* reidite (ZrSiO₄): DFT (PBEsol) volume per atom 9.8 Å3/atom [experiment: volume = 9.81 Å³/atom (diffraction)]